## orthorhombic AgYBaSe3 (Cmcm, orthorhombic)
r2SCAN+rVV10 results
V/N: 27 Å^3/atom
experiment: volume = 26.36 Å³/atom (diffraction)